MACE-MPA-0 (machine-learned potential) gives diamond (carbon) a K0 of 359 GPa. In experiments on C (Fd-3m), the bulk modulus is 420 GPa (diamond, single crystal).
hybrid DFT (HSE06) predicts that W2S3Se (space group Pmm2) has a computed electronic band gap of 1.4 eV.
DFT (PBE) gives NbMoRuCo (space group Pmmm) (+1.2% biaxial strain in the (001) plane) a density of states within about 0.2 eV of the Fermi energy of 1.147 states/eV per atom, an avg. Fermi velocity vF of 4.194 10⁵ m/s and an average of the two in-plane principal stresses (tension taken as positive) of 2.338 GPa.
rev-vdW-DF2 gives hexagonal GST-124 (space group R-3m) a volume per atom of 31 Å³ per atom.
PBE+D3(BJ) predicts that Ga4TeSe2S (space group P3m1) has a lowest q = 0 optical phonon frequency ν_opt (minus sign if imaginary) of 20.77 cm-1.
DFT (r2SCAN) predicts that BaZrAl8 (space group C2/m) has a shortest Al–neighbor distance in the first coordination shell of 2.577 Å and a maximum first-shell Al–neighbour separation r_max of 3.312 Å.
AM05 gives CdCuO2 (space group P4/mmm) an E_f of -0.8 eV/atom.
DFT (PBE) predicts that wurtzite indium monophosphide has a crystallographic density Dx of 4.580 g/cm3, a ⟨dNN⟩ of 2.577 Å, a cell length a of 4.205 Å, a c lattice constant of 6.901 Å and an average P-site bond length (4 nearest neighbors) of 2.580 Å. Measurements on InP (P63mc) find a = 4.142, c = 6.801 Å (nanostructure, X-ray diffraction). Measurements on InP (cubic, F-43m) find a density of 4.79 g/cm³.
DFT (r2SCAN) predicts that MgZnSSe (space group P3m1) (at 1.5 GPa) has a cell length a of 3.967 Å, a c lattice constant of 13.02 Å, a crystallographic density Dx of 3.756 g/cm3, a ⟨dNN⟩ of 2.390 Å, a shortest Zn–neighbor distance in the first coordination shell of 2.318 Å and a maximum first-shell Zn–neighbour separation r_max of 2.439 Å.
DFT (PBE) predicts that AuGaTe2 (space group R-3m) has a density of states within about 0.2 eV of the Fermi energy of 0.520 states/eV per atom and an avg. Fermi velocity vF of 8.261 10⁵ m/s.
DFT (PBE) predicts that HfC (space group P63mc) (started as P63mc (form 1)) has a cell length a of 3.664 Å, a c lattice constant of 10.82 Å, a crystallographic density Dx of 10.06 g/cm3, a ⟨dNN⟩ of 2.160 Å and a closest interatomic contact involving hafnium of 2.137 Å. Experimentally, HfC (NaCl type, Fm-3m) has a density of 12.52 g/cm³ (X-ray).
DFT (PBEsol) predicts that HfZr3O8 (space group P4/mmm) (at 2.5 GPa) has a cell length a of 3.563 Å, a c lattice constant of 10.08 Å, a crystallographic density Dx of 7.527 g/cm3, a ⟨dNN⟩ of 2.180 Å, a shortest O–neighbor distance in the first coordination shell of 2.174 Å and a maximum first-shell O–neighbour separation r_max of 2.186 Å.